First-principles data

SiGe (space group R-3m), +0.5% uniaxial strain along [0001] | PET-OMAD-S (machine-learned potential) | average volume per atom: 21.3 Å3/atom
spinel ZnIn2O4 (space group Fd-3m), -0.5% biaxial strain in the (001) plane | GGA-PBE | average volume per atom: 13.2 Å3/atom
HfZrPb2O6 (space group Pm) | MACE-MPA-0+D3(BJ) (machine-learned potential) | average volume per atom: 14.7 Å3/atom
cubic perovskite TiBaO3, (001) plane strained biaxially by -0.8% | PET-MAD-S 1.6 (machine-learned potential) | average volume per atom: 12.6 Å3/atom; vs experiment: unstrained TiBaO3 (Pm-3m): volume 13.61 Å³/atom (diffraction)
RuB4 (space group Pnnm) | GGA-PBE | average volume per atom: 8.2 Å3/atom
FeSeS (space group Pmn21), (100) plane strained biaxially by +1.2% | PET-OMAD-S (machine-learned potential) | average volume per atom: 14.7 Å3/atom
CSi2 (space group P-3m1), +0.75% axial strain in the [11-20] direction | GGA-PBEsol | average volume per atom: 12.8 Å3/atom
Nb3Ta4C7 (space group R3m) | r²SCAN+rVV10 | average volume per atom: 11.2 Å3/atom
Al4W9Ti3 (space group C2), (001) plane strained biaxially by +0.8% | EAM (force field) | average volume per atom: 17.2 Å3/atom
Ni4GeSi3 (space group R3), +1.2% axial strain in the [1-100] direction | MACE-MPA-0 (machine-learned potential) | average volume per atom: 11.7 Å3/atom
ScPd5 (space group F-43m) | GGA-PBE | average volume per atom: 16.8 Å3/atom
CuAu-ordered AlGaN2 | SCAN | average volume per atom: 11.0 Å3/atom